Calculated properties

beryllium aluminum carbide (BeAl2C2) in #62, compare: mixture
functional: DFT (PBEsol)
V0 (PBEsol): 10.01 Å3/atom
E_form at the PBEsol level: -0.112 eV per atom

copper scandium aluminum oxide (Cu3ScAl4O12) in #204, compare: mixture
functional: DFT (PBEsol)
V0 (PBEsol): 8.80 Å3/atom
E_form at the PBEsol level: -2.164 eV per atom

Fe(OH)2 in P-3m1, compare: mixture
functional: DFT (PBEsol)
V0 (PBEsol): 7.77 Å3/atom
E_form at the PBEsol level: -0.924 eV per atom
largest atomic magnetic moment calculated with the PBEsol functional: 3.40 Bohr magnetons
experiment: formation enthalpy = -568.19 kJ/mol, or -1.1778 eV/atom (298 K); Fe(OH)2 (Cmcm): volume = 7.45 Å³/atom (diffraction)

LaIrAs in I41md, compare: mixture
functional: DFT (PBEsol)
V0 (PBEsol): 21.55 Å3/atom
E_form at the PBEsol level: -1.006 eV per atom

NbAl4 in P4/nmm, compare: mixture
functional: DFT (PBEsol)
V0 (PBEsol): 15.82 Å3/atom
E_form at the PBEsol level: -0.312 eV per atom

I-Cu2WS4, compare: mixture
functional: DFT (PBEsol)
V0 (PBEsol): 21.22 Å3/atom
E_form at the PBEsol level: -0.449 eV per atom

lead mercury fluoride (Pb2HgF6) in #190, compare: mixture
functional: DFT (PBEsol)
V0 (PBEsol): 14.43 Å3/atom
E_form at the PBEsol level: -2.005 eV per atom

CaEr6Ir2Po2 in #44, compare: mixture
functional: DFT (PBEsol)
remark: 4f levels left out
V0 (PBEsol): 26.38 Å3/atom
E_form at the PBEsol level: -0.801 eV per atom

scandium thallium boride (Sc3TlB) in #221, compare: mixture
functional: DFT (PBEsol)
V0 (PBEsol): 19.88 Å3/atom
E_form at the PBEsol level: -0.391 eV per atom
experiment: volume = 18.47 Å³/atom (diffraction)

rubidium copper bromide (RbCu2Br3) in #63, compare: mixture
functional: DFT (PBEsol)
V0 (PBEsol): 27.33 Å3/atom
E_form at the PBEsol level: -0.754 eV per atom

CuAl2-type FeGe2, compare: elements
functional: DFT (PBEsol)
V0 (PBEsol): 13.75 Å3/atom
E_form at the PBEsol level: -0.153 eV per atom
largest atomic magnetic moment calculated with the PBEsol functional: 1.36 Bohr magnetons

rubidium palladium carbide (Rb2PdC2) in #164, compare: mixture
functional: DFT (PBEsol)
V0 (PBEsol): 25.79 Å3/atom
E_form at the PBEsol level: 0.079 eV per atom
experiment: volume = 26.30 Å³/atom (diffraction)

Mg3B4O9 in #15, compare: mixture
functional: DFT (PBEsol)
V0 (PBEsol): 9.78 Å3/atom
E_form at the PBEsol level: -2.599 eV per atom

BaAg2(CN)4 in #139, compare: mixture
functional: DFT (PBEsol)
V0 (PBEsol): 19.47 Å3/atom
E_form at the PBEsol level: 0.088 eV per atom

tantalum tungsten telluride (Ta5WTe2) in #99, compare: mixture
functional: DFT (PBEsol)
V0 (PBEsol): 19.93 Å3/atom
E_form at the PBEsol level: -0.159 eV per atom

NiScAsO6 in P312, compare: mixture
functional: DFT (PBEsol)
V0 (PBEsol): 10.00 Å3/atom
E_form at the PBEsol level: -1.797 eV per atom

Sc3CNF2 in #11, compare: mixture
functional: DFT (PBEsol)
V0 (PBEsol): 13.34 Å3/atom
E_form at the PBEsol level: -2.350 eV per atom

SbBO3 in #33, compare: mixture
functional: DFT (PBEsol)
V0 (PBEsol): 13.53 Å3/atom
E_form at the PBEsol level: -1.846 eV per atom

CaS·2H2O in #99, compare: mixture
functional: DFT (PBEsol)
V0 (PBEsol): 10.11 Å3/atom
E_form at the PBEsol level: -1.322 eV per atom

TlSe-type InGaTe2, compare: elements
functional: DFT (PBEsol)
V0 (PBEsol): 28.46 Å3/atom
E_form at the PBEsol level: -0.265 eV per atom

lead manganese oxide (PbMnO3) in #166, compare: structure
functional: DFT (PBEsol)
V0 (PBEsol): 13.09 Å3/atom
E_form at the PBEsol level: -1.491 eV per atom
largest atomic magnetic moment calculated with the PBEsol functional: 2.33 Bohr magnetons

Co-Zn-Al compound Co4ZnAl3 in #229, compare: mixture
functional: DFT (PBEsol)
V0 (PBEsol): 11.25 Å3/atom
E_form at the PBEsol level: -0.471 eV per atom

cesium hafnium oxide (Cs2Hf4O9) in #12, compare: mixture
functional: DFT (PBEsol)
V0 (PBEsol): 14.94 Å3/atom
E_form at the PBEsol level: -3.106 eV per atom

magnesium beryllium sulfide (MgBe4S5) in #82, compare: mixture
functional: DFT (PBEsol)
V0 (PBEsol): 15.59 Å3/atom
E_form at the PBEsol level: -1.124 eV per atom

VCo5Pt2 in Amm2, compare: mixture
functional: DFT (PBEsol)
V0 (PBEsol): 11.80 Å3/atom
E_form at the PBEsol level: -0.196 eV per atom
largest atomic magnetic moment calculated with the PBEsol functional: 1.77 Bohr magnetons

CuF3 in R-3c, compare: mixture
functional: DFT (PBEsol)
V0 (PBEsol): 11.57 Å3/atom
E_form at the PBEsol level: -1.351 eV per atom
largest atomic magnetic moment calculated with the PBEsol functional: 0.79 Bohr magnetons

lithium platinum oxide (Li4Pt3O8) in #166, compare: mixture
functional: DFT (PBEsol)
V0 (PBEsol): 10.56 Å3/atom
E_form at the PBEsol level: -1.204 eV per atom

YAlB4 in Cmmm, compare: mixture
functional: DFT (PBEsol)
V0 (PBEsol): 10.01 Å3/atom
E_form at the PBEsol level: -0.532 eV per atom

Th5Si3N in #193, compare: mixture
functional: DFT (PBEsol)
V0 (PBEsol): 22.89 Å3/atom
E_form at the PBEsol level: -0.862 eV per atom

Li-Er-Rh compound LiErRh2 in #225, compare: mixture
functional: DFT (PBEsol)
remark: 4f levels left out
V0 (PBEsol): 15.39 Å3/atom
E_form at the PBEsol level: -0.491 eV per atom

GeB4O8 in #15, compare: mixture
functional: DFT (PBEsol)
V0 (PBEsol): 11.03 Å3/atom
E_form at the PBEsol level: -2.228 eV per atom

NiZnGe in F-43m, compare: mixture
functional: DFT (PBEsol)
V0 (PBEsol): 14.43 Å3/atom
E_form at the PBEsol level: -0.200 eV per atom